Computed values

[MACE-MPA-0 (machine-learned potential)] rhombohedral ScGaAl₂O₆ [R3]: compression modulus = 194 GPa
[PBEsol] GeSi2O6 [C222], +3% biaxial strain in the (001) plane: computed Eg (direct) = 4.598 eV
[PET-OMat-S (machine-learned potential)] rhombohedral sodium indate (NaInO₂) [R3̄m]: average volume per atom = 16 Å^3/atom
[PBEsol] cubic Cs3AlF6 [Fm-3m], +1% uniaxial strain along [110], other dimensions held: avg. NN distance rNN = 2.215 Å, d_min(Cs–first shell) = 2.783 Å, longest Cs bond length in the first coordination shell = 3.329 Å
[PET-MAD-S 1.6 (machine-learned potential)] GeSiO4 [Imm2], at 5 GPa: average volume per atom = 16 Å^3/atom
[PBE] cubic elemental gallium (Ga) [I4̄3d], [110] axis strained uniaxially by +3%: average volume per atom = 19 Å^3/atom [measured: unstrained Ga (Cmcm): volume = 18.63 Å³/atom (220 K, diffraction)]
[HSE06] rhombohedral silver sulfobromide (Ag₃SBr) [R32]: computed Eg (direct) = 1.853 eV
[r²SCAN] tetragonal Ga₂AlSbAs₂ [I4̄m2]: conduction-band effective mass = 0.07 m0